Computed values

AM05 predicts that wurtzite AlAs (P6$_{3}$mc) (-2.4% uniaxial strain along [0001]) has a volume of 22.7 Å³ per atom. As measured, unstrained AlAs (F-43m) has a volume of 22.67 Å³/atom (diffraction).